When tetragonal ZrTa3Ge4Te4 (#107) is calculated with LDA, the E_form is -0.40 eV per atom.

Experimentally, unstrained SiC (2H, P63mc) has a band gap of 3.3 eV (indirect). We ran r2SCAN0 on 27R-SiC (+3% [1-100] uniaxial strain) and found that its computed Eg is 3.70 eV.

Experimentally, SiO2 (P3221) has a volume of 13.03 Å³/atom (diffraction). We ran PET-OMAD-S (machine-learned potential) on orthorhombic SiO2 (#33) and found that its atomic volume is 15.2 Å^3/atom.

When AlSbO3 (R3m) is calculated with PBEsol, the min. optical phonon freq. at Γ (imag. as negative) is 190.0 cm^-1.

When rhombohedral In3Ga2P4Sb (#160) ((0001)-plane biaxial strain: -0.8%) is calculated with HSE06, the computed Eg is 0.00 eV.

We ran r2SCAN on CrCu3Se4 (P-43m) and found that its atomic volume is 21.9 Å^3/atom.

We ran r2SCAN on SiGe (R-3m) (+0.75% biaxial strain in the (0001) plane) and found that its strain energy per atom is 1.439 meV atom⁻¹ and its half-trace of the in-plane stress tensor (compression negative) is 1.531 GPa.

When LuKO2 (R-3m) is calculated with PBEsol, the min. optical phonon freq. at Γ (imag. as negative) is -105.0 cm^-1.

We ran r2SCAN on Sr2Cu2In (Immm) and found that its electron-phonon coupling strength λ is 0.330 and its conduction-electron mean free path at 300 K is 7.542 nm.

We ran optB88-vdW on Cu2Se (Pn-3m) (remark: without LO-TO splitting) and found that its highest optical phonon frequency at Γ is 322 cm^-1.

We ran r2SCAN on monoclinic KRbLaYTe4 (#10) ((001)-plane biaxial strain: -0.8%) and found that its min. optical phonon freq. at Γ (imag. as negative) is 47.98 cm^-1.

When orthorhombic Rb2LiBi (#63) ((001)-plane biaxial strain: -2%) is calculated with LDA, the atomic volume is 36.7 Å^3/atom.